Simulation summary

Calculations on Ge substituting for As in LiSeAsS (Cm, monoclinic) (1-in-8 replacement) with HSE06 (remark: doubtful: it includes the strain energy of another functional's geometry) yield a ΔE_sub of 0.19 eV.

In the lab, undoped MnO2 (β, P42/mnm) shows a band gap of 0.26 eV. With r²SCAN+rVV10, we obtain for Fe substituting for Mn in MnO2 (Fd-3m, cubic) (1-in-8 replacement) (remark: not the ground state) a calculated largest gap near E_F of 0.423 eV and a calculated energy gap between occupied and unoccupied states of 0.423 eV.

With LDA, we obtain for a (100)-oriented surface of TiMo2Al2 (P4/mbm, tetragonal) (film 13.5 angstroms in thickness) an E_vac − E_F of 4.45 eV.

Calculations on a neutral Cs monovacancy in CsPbI3 (Cmcm, orthorhombic) (30-atom host supercell) with r2SCAN yield an average outward relaxation of the first-neighbor shell around the defect of 0.060 Å and a maximum host-atom displacement of 0.271 Å.

Calculations on VTa2NbC4 (R3m) with r2SCAN yield a unit-cell edge length a of 3.118 Å, a lattice parameter c of 30.30 Å, a theoretical density of 10.81 g/cc, an average nearest-neighbor distance of 2.184 Å and a shortest interatomic distance d_min of 2.131 Å.

With HSE06, we obtain for Pt substituting for Au (site 2 of 2) in CsAuF4 (C2/m, monoclinic) (1-in-4 replacement) (remark: doubtful) a calculated largest gap near E_F of 2.098 eV.

With r²SCAN+D3(BJ)-ATM, we obtain for a (101)-oriented surface of Sr2PdIn2Sn4 (I4/mmm, tetragonal) (film 22.7 angstroms in thickness) a density of states within about 0.2 eV of the Fermi energy of 0.400 states/eV per atom.

With HISS+SOC, we obtain for a (100)-oriented surface of La2AgCu (Pmn21, orthorhombic) (film 9.4 angstroms in thickness) (remark: doubtful: it includes the strain energy of another functional's geometry) a surface energy σ of 0.95 J/m².

Calculations on a (010)-oriented surface of PtSbSe (Pmn21, orthorhombic) (film 15.5 angstroms in thickness) with r²SCAN+SOC yield a calculated band gap E_g of 0.00 eV.

Calculations on Ru2Co7Cu7 (P3m1, trigonal) with MACE-MPA-0 (machine-learned potential) yield a C44 of 56.78 GPa and a Voigt-Reuss-Hill Poisson ratio ν_VRH of 0.310.

With OFR2, we obtain for a neutral Si monovacancy in Ti5Si3O (P63/mcm, hexagonal) (36-atom host supercell) a density of states within about 0.4 eV of the Fermi energy of 0.609 states/eV per atom.

With MGGAC, we obtain for a (001)-oriented film of Na2TiO3 (approximately 8 Å thick, with Ag on the outermost Na sites) an ionization energy of 6.37 eV.

Calculations on a (010)-oriented surface of Cd2Hg3STe4 (Cm, monoclinic) (film 6.8 angstroms in thickness) with optPBE-vdW yield an ionization energy of 5.32 eV.

With MS-PBEl, we obtain for a (11-20)-oriented surface of CdSnAsSb (R3m, rhombohedral) (film 6.7 angstroms in thickness) (remark: doubtful) an E_vac − E_F of 4.82 eV.

In experiments on undoped Ta2O5 (phase not stated), the band gap is 4.0 eV. Calculations on Mo substituting for Ta in Ta2O5 (Cmmm, orthorhombic) (12.5% Mo doping) with r2SCAN (remark: doubtful: the cells may differ in a second way, such as a distortion that only some of them made, so their differences needn't come from the stated change) yield a calculated largest gap near E_F of 1.408 eV and a calculated energy gap between occupied and unoccupied states of 0.943 eV.

With optB88-vdW, we obtain for the (0001) surface of TaNi3 (R-3m) (19.2 Å film) an E_vac − E_F of 4.69 eV.

With PET-OMAD-S (machine-learned potential), we obtain for a neutral Ti-on-Mo antisite (site 1 of 2) in WTiMo2Te8 (P1, triclinic) (24-atom supercell, referenced to the pure elements) (remark: doubtful: it includes the strain energy of another functional's geometry) a formation enthalpy of -1.07 eV.

With LDA, we obtain for a (001)-oriented surface of chlorargyrite (AgCl) (film 13.6 angstroms in thickness) (remark: doubtful: it includes the strain energy of another functional's geometry) a surface energy σ of 0.37 J/m².

Calculations on Ca2IrRhSi2 (P21/m) with MACE-MPA-0 (machine-learned potential) yield an average volume per atom of 20.0 A^3/atom.

Calculations on a (11-20)-oriented surface of Ba4Rh2AuZn (P-6m2, hexagonal) (film 11.3 angstroms in thickness) with r2SCAN yield an average nearest-neighbor distance of 2.824 Å, a vertical distance between the film's topmost and bottommost nuclei of 9.592 Å and a shortest interatomic distance d_min of 2.434 Å.

Calculations on Pu2O2ICl (P4mm, tetragonal) with PBEsol+U+SOC yield a total magnetic moment per atom of 1.56 μB/atom.

Experiment gives GaTe0.5Se0.5 (alloy, monoclinic, C2/m) a band gap of 1.8 eV (nanostructure, photoluminescence). With TASK, we obtain for a 2D slab of Ga2TeSe (Pnma, orthorhombic) (1L) a calculated band gap E_g of 2.54 eV.

Calculations on TlCrOsO6 (P312, trigonal) with PBEsol (remark: doubtful: the moment doesn't fit the electron count, so bands are partly filled on this k-mesh) yield a calculated energy gap between occupied and unoccupied states of 0.000 eV.

With PBEsol, we obtain for Ni2AuIn2 (P4/mbm, tetragonal) a density of states within about 0.2 eV of the Fermi energy of 0.516 states/eV per atom, a Hill-averaged shear modulus G_H of 37.56 GPa, an E_Hill of 102.8 GPa, a C11 of 187.6 GPa, a C12 of 117.9 GPa and a C13 of 121.0 GPa.